Simulation summary

Within DFT (r2SCAN), La3Au3Sb4 [I-43d, cubic] is found to have a harmonic mean of the directional hole effective masses of 0.606 mₑ.
LiSn2Cl5 [P1, triclinic] was studied in DFT (PBEsol), where its calculated energy gap equals 2.40 eV.
Within MACE-MPA-0 (machine-learned potential), Ba2MgSeO6 [Fm-3m, cubic] (+2.4% (001) biaxial strain) is found to have a volume per atom of 13.5 Å3/atom.
C4H4N8 [P21/c] (at 4 GPa) was studied in rVV10, where its lowest zone-centre optic mode frequency (negative when imaginary) equals 53.16 1/cm.
In the lab, unstrained As2Te3 (monoclinic, C2/m) shows a band gap of 1.0 eV (0 K). α-As2Te3 (-2.4% (100) biaxial strain) was studied in HSE06+D3, where its calculated energy gap equals 0.68 eV.
Within hybrid DFT (HSE06), CrNi3 [I4/mmm, tetragonal] (remark: doubtful) is found to have a volume per atom of 11.8 Å3/atom.
Within hybrid DFT (HSE06), Fr8HfZrTe8 [Amm2, orthorhombic] is found to have a volume per atom of 54.2 Å3/atom.
RbTaP2O8 [C2/m, monoclinic] (+1.5% uniaxial strain parallel to [001]) was studied in hybrid DFT (HSE06), where its cell length a equals 8.765 angstrom, its cell parameter along the b axis equals 5.215 angstrom, its lattice parameter c equals 8.720 angstrom, its theoretical density equals 3.805 g cm⁻³, its average nearest-neighbor distance equals 1.683 angstrom and its d_min(Ta–first shell) equals 1.935 angstrom.
Within BLYP, La2Ir3RhGe4 [P-4m2] (at 5 GPa) (remark: doubtful: the k-mesh, or the interpolation on it, may be too coarse) is found to have a density of electronic states g(E) within roughly 0.2 eV on either side of the Fermi level of 0.557 states/eV per atom.
Within vdW-DF2, Sc5CoGa4 [P4/mmm, tetragonal] (-3% (001) biaxial strain) is found to have a net magnetic moment μ of 0.06 μ_B/atom.
Mg6SeS2Te3 [P31m] (-0.5% biaxial strain in the (0001) plane) was studied in DFT (PBEsol), where its strain energy per atom equals 0.316 meV/atom and its mean in-plane stress (negative in compression) equals -0.347 GPa.
Within DFT (r2SCAN), PbGe14Si [P3m1, trigonal] (at a pressure of 3 GPa) is found to have a density of electronic states g(E) within roughly 0.4 eV on either side of the Fermi level of 0.102 states/eV per atom.
Within optPBE-vdW, LiBeP [P63/mmc] is found to have a harmonic mean of the directional hole effective masses of 0.480 mₑ.
Within DFT (r2SCAN), Pt2Al [Pnma] (+2.4% biaxial strain in the (010) plane, other dimensions held) is found to have a calculated energy gap of 0.00 eV.
Within DFT (r2SCAN), ZrRuIr2 [P4/mmm] is found to have a density of electronic states g(E) within roughly 0.2 eV on either side of the Fermi level of 1.007 states/eV per atom, a mean Fermi speed of 4.400 10⁵ m/s, a G_VRH of 133.2 GPa, a modulus of elasticity (Hill average) of 344.0 GPa, an elastic stiffness coefficient c11 of 374.9 GPa and an elastic stiffness coefficient c12 of 223.5 GPa.
Experiment gives NbS (P-6m2) a volume of 15.55 Å³/atom (diffraction). NbS [Fm-3m, cubic] was studied in GFN1-xTB (tight binding), where its volume per atom equals 17.7 Å3/atom.
Within DFT-LDA, In2B2P3Sb [R3m, rhombohedral] is found to have a density of electronic states g(E) within roughly 0.2 eV on either side of the Fermi level of 0.031 states/eV per atom.
Within evGW0@r2SCAN, KPH [P1] is found to have a calculated energy gap of 4.00 eV.
Experimentally, unstrained TaNi3 (Pmmn) has a volume of 12.34 Å³/atom (diffraction). Within DFT (r2SCAN), orthorhombic TaNi3 (-1% uniaxial strain parallel to [100]) is found to have a volume per atom of 12.0 Å3/atom.
Within DFT (PBEsol), Ti2Zr2O [P4/mmm, tetragonal] (+0.8% (110) biaxial strain) is found to have a volume per atom of 16.3 Å3/atom.
SeO2 [Fdd2, orthorhombic] was studied in DFT (r2SCAN), where its harmonic mean of the directional hole effective masses equals 1.754 mₑ.
Within DFT (r2SCAN), Cu12Sn3Sb [Fmm2, orthorhombic] is found to have a density of electronic states g(E) within roughly 0.4 eV on either side of the Fermi level of 0.240 states/eV per atom.
Within vdW-DF3-opt1, Zr2V2CN3 [Cmmm, orthorhombic] (in the Ti2V2CN3 lattice) is found to have a density of electronic states g(E) within roughly 0.2 eV on either side of the Fermi level of 0.486 states/eV per atom.
Within DFT (r2SCAN), Ge4Si3C [R3m, rhombohedral] is found to have a cell length a of 3.773 angstrom, a lattice parameter c of 36.95 angstrom, a theoretical density of 4.230 g cm⁻³, an average nearest-neighbor distance of 2.219 angstrom, a d_min(Ge–first shell) of 2.260 angstrom and a maximum distance from Ge to its first-shell neighbors of 2.451 angstrom.